Computed values

## BeZn3Te4 [P3m1, #156], +5.4% shear, axes [1-100] and [0001]
PBEsol results
computed smallest valence-to-conduction band gap at the same k-point: 1.508 eV

## AlB3N2P2 [P3m1, #156]
PBEsol results
ΔEf: -0.6 eV per atom

## Ca4Te3Se [Pm-3m, #221]
LDA results
ΔEf: -1.8 eV per atom

## Ti2NbAlC2 [P3m1, #156], external pressure of 12 GPa
PBE results
relative volume change: -6.045 %

## half-Heusler ScPdSb [F-43m, #216]
PBEsol results
G_VRH: 50.99 GPa
VRH-averaged elastic modulus E: 132.7 GPa
elastic constant C11: 164.3 GPa
elastic constant C12: 84.88 GPa
elastic constant C44: 60.27 GPa

## Ta3VS10 [Pmm2, #25], external pressure of 4 GPa
MACE-MPA-0 (machine-learned potential) results
average volume per atom: 21 Å³ per atom

## ZnHgI4 [P-4m2, #115]
PBE+D3(BJ) results
B0: 15 GPa

## LuTe [P6_3/mmc, #194]
PW91 results
ΔEf: -1.1 eV per atom

## MoSeTe [R3m, #160]
LDA results
remark: without LO-TO splitting
maximum zone-center phonon frequency (no LO-TO splitting): 322 1/cm

## AgGaSSe [P3m1, #156]
PBE+D3(BJ) results
ΔEf: 0.0 eV per atom

## Pt3NiSi4 [Pm, #6]
PET-OMat-S (machine-learned potential) results
lowest ω_opt(Γ) (< 0 if imaginary): 40.90 1/cm

## hcp Mg [P6_3/mmc, #194]
r²SCAN+rVV10 results
average volume per atom: 22 Å³ per atom
observed: volume = 23.79 Å³/atom (diffraction)

## TiSiC2 [P3m1, #156], ε_biax = +2% in the (0001) plane
PBEsol results
average volume per atom: 12 Å³ per atom

## TiVC [R3m]
PBE results
θD^el: 432.9 K

## Cu4Ga2O7 [P6_3/mmc, #194]
PBEsol results
average volume per atom: 11 Å³ per atom

## Cr3TlTe3 [P6_3/m, #176]
SevenNet-l3i5 (machine-learned potential) results
remark: without LO-TO splitting
maximum zone-center phonon frequency (no LO-TO splitting): 322 1/cm

## γ′-Fe3PdN, ε_biax = -1.2% in the (001) plane
PBE results
average volume per atom: 11 Å³ per atom

## Y2Sc3Al2InN8 [Pmm2, #25], +5.4% shear, axes [100] and [010]
r²SCAN results
effective mass of electrons: 0.35 m_0

## CaLaTi2O6 [Fm-3m, #225], using the CaLaRu2O6 cell parameters
revPBE results
N(E) within ~0.2 eV of EF: 0.287 states/eV per atom

## Li2TaNbO6 [C2, #5], (100)-plane biaxial strain: +2%, cell clamped out of plane
PBEsol results
mh* (harmonic average over directions): 1.579 m_0
strain energy: 4.263 meV atom⁻¹
average in-plane stress (tensile positive): 3.214 GPa

## SnSSe [Cm], +2% biaxial strain in the (001) plane, other dimensions held
PBE+D3(BJ) results
remark: doubtful
mh* (harmonic average over directions): 0.447 m_0

## BaPbTi2O6 [Fm-3m], at 16 GPa
PBEsol results
average volume per atom: 11 Å³ per atom

## Ir2Ni6GeSi7 [Pm, #6], ε_biax = -0.5% in the (001) plane
SevenNet-l3i5 (machine-learned potential) results
strain energy: 0.379 meV atom⁻¹
average in-plane stress (tensile positive): -0.956 GPa

## ZrW2TiSi4 [Pmm2], at 8 GPa
r²SCAN results
unit cell dimension a: 3.147 angstrom
cell length b: 7.809 angstrom
lattice constant c: 4.851 angstrom
crystal density: 8.625 g/cm³
mean distance to the closest neighbouring atom: 2.560 angstrom
d_min(Si–first shell): 2.527 angstrom